{"formula": "Sc3GeN2", "sg": "P6_3/mmc", "case": "6 GPa", "xc": "r2SCAN", "average DOS within approximately ±0.4 eV of the Fermi level [states/eV per atom]": 0.188}
{"formula": "Mg4Zn2STe5", "sg": "P3m1", "xc": "HSE03+SOC", "average DOS within approximately ±0.4 eV of the Fermi level [states/eV per atom]": 0.101}
{"formula": "CaCu2O3", "sg": "Pmmn", "case": "-1% biaxial strain parallel to (001)", "xc": "MGGAC", "average DOS within approximately ±0.4 eV of the Fermi level [states/eV per atom]": 0.277}
{"formula": "TiNiSi-type MnCoSi", "case": "-2% [010] uniaxial strain", "xc": "TM", "average DOS within approximately ±0.4 eV of the Fermi level [states/eV per atom]": 0.505, "spin polarization near the Fermi level [%]": -29.87, "highest spin moment of any atom [μB]": 3.068, "measured": "unstrained MnCoSi (Pnma): ordered moment = 2.2 μB (powder, for Mn, neutron diffraction)"}
{"formula": "Sc6Co3AsP2", "sg": "C2", "case": "at 7.5 GPa", "xc": "PBEsol", "average DOS within approximately ±0.4 eV of the Fermi level [states/eV per atom]": 0.668}
{"formula": "SiCoGe", "sg": "Pnma", "case": "-1% [010] uniaxial strain", "xc": "PBEsol", "average DOS within approximately ±0.4 eV of the Fermi level [states/eV per atom]": 0.577, "strain energy [meV per atom]": 0.694, "σ (uniaxial, tension positive) [GPa]": -1.535}
{"formula": "VSn2S4Se2", "sg": "Cm", "case": "spin polarization neglected", "xc": "GAM", "average DOS within approximately ±0.4 eV of the Fermi level [states/eV per atom]": 0.524}
{"formula": "Co5Ga6", "sg": "Immm", "case": "+2% axial strain along [100] at fixed cross-section", "xc": "r2SCAN", "remark": "doubtful: the average over energy may be far from the value at the Fermi level itself, and can even change the other way", "average DOS within approximately ±0.4 eV of the Fermi level [states/eV per atom]": 0.483}
{"formula": "Bi2SbS4", "sg": "Imma", "xc": "LDA", "remark": "doubtful: it relaxed to a cell whose proportions differ from the given one's by over 8%", "average DOS within approximately ±0.4 eV of the Fermi level [states/eV per atom]": 0.339}
{"formula": "Ba6Sr5CaMg4", "sg": "C2/m", "case": "+2% biaxial strain in the (010) plane, other dimensions held", "xc": "r2SCAN", "average DOS within approximately ±0.4 eV of the Fermi level [states/eV per atom]": 1.203, "mean in-plane stress (negative in compression) [GPa]": 0.543}
{"formula": "HT-TiPtGe", "sg": "Pnma", "xc": "LDA", "remark": "doubtful: the average over energy may be far from the value at the Fermi level itself, and can even change the other way", "average DOS within approximately ±0.4 eV of the Fermi level [states/eV per atom]": 0.483}
{"formula": "C16H8Br8GaS4Se8", "sg": "C2/c", "case": "+1% axial strain along [001] at fixed cross-section", "xc": "LDA", "average DOS within approximately ±0.4 eV of the Fermi level [states/eV per atom]": 0.072}
{"formula": "Zn5Ir6Al", "sg": "Immm", "case": "+2% [100] uniaxial strain", "xc": "vdW-DF-cx", "average DOS within approximately ±0.4 eV of the Fermi level [states/eV per atom]": 0.733}
{"formula": "orthorhombic dinickel silicide", "xc": "PBEsol", "average DOS within approximately ±0.4 eV of the Fermi level [states/eV per atom]": 0.416}
{"formula": "W3NbS6Te2", "sg": "Imm2", "xc": "rVV10", "average DOS within approximately ±0.4 eV of the Fermi level [states/eV per atom]": 0.358}
{"formula": "Cu3Mo13", "sg": "Amm2", "case": "on the lattice of Ti3Mo13", "xc": "HSE06", "average DOS within approximately ±0.4 eV of the Fermi level [states/eV per atom]": 0.602}